Cr2V3W7 [Immm, orthorhombic], +3.6% biaxial strain in the (100) plane, other dimensions held by PET-OMAD-S (machine-learned potential) (remark: without LO-TO splitting) -> highest zone-center phonon 267 cm⁻¹
InO2V [R-3m, rhombohedral] by HSE06 (remark: without LO-TO splitting) -> highest zone-center phonon 618 cm⁻¹
Al4BaZn3 [P4/mmm, tetragonal] by PBEsol (remark: without LO-TO splitting) -> highest zone-center phonon 280 cm⁻¹
Cu2O3Si [Cmc21, orthorhombic] by PET-OMAD-S (machine-learned potential) (remark: doubtful; without LO-TO splitting) -> highest zone-center phonon 1155 cm⁻¹
CoMg [P4/mmm, tetragonal] by LDA (remark: without LO-TO splitting) -> highest zone-center phonon 314 cm⁻¹
ScI3 [R-3], -1.5% biaxial strain in the (0001) plane by LDA (remark: without LO-TO splitting) -> highest zone-center phonon 270 cm⁻¹
Ag2CaGeS4 [I222, orthorhombic] by r2SCAN+D3(BJ) (remark: without LO-TO splitting) -> highest zone-center phonon 395 cm⁻¹
Nb2Co [Fmmm] by PBEsol (remark: without LO-TO splitting) -> highest zone-center phonon 219 cm⁻¹
Cu2MgSc [Fm-3m, cubic] by PBEsol (remark: without LO-TO splitting) -> highest zone-center phonon 278 cm⁻¹
AuMg4Pd2Rh [R-3m, rhombohedral], -1% uniaxial strain along [0001] by PET-MAD-S 1.6 (machine-learned potential) (remark: without LO-TO splitting) -> highest zone-center phonon 306 cm⁻¹
In2Ru3Ta [P4/mmm, tetragonal] by PET-MAD-S 1.6 (machine-learned potential) (remark: without LO-TO splitting) -> highest zone-center phonon 235 cm⁻¹
CaIn2O6Ti [R3, rhombohedral], at 9 GPa by PBEsol (remark: without LO-TO splitting) -> highest zone-center phonon 672 cm⁻¹
Al2AsIn2Sb3 [R3m, rhombohedral] by MACE-MPA-0 (machine-learned potential) (remark: without LO-TO splitting) -> highest zone-center phonon 314 cm⁻¹
AgSO4 [P-1], -3% biaxial strain in the (010) plane by r2SCAN (remark: without LO-TO splitting) -> highest zone-center phonon 1093 cm⁻¹; vs measured: unstrained AgSO4 (beta, monoclinic CuSO4-related, P21/c): highest zone-centre phonon = 1184 cm⁻¹ (powder, Raman spectroscopy)
ClS2ScSr [C2/m, monoclinic] by r2SCAN (remark: without LO-TO splitting) -> highest zone-center phonon 342 cm⁻¹
F6HgMgNa2 [R3, rhombohedral], +1% uniaxial strain along [1-100], other dimensions held by r2SCAN (remark: without LO-TO splitting) -> highest zone-center phonon 455 cm⁻¹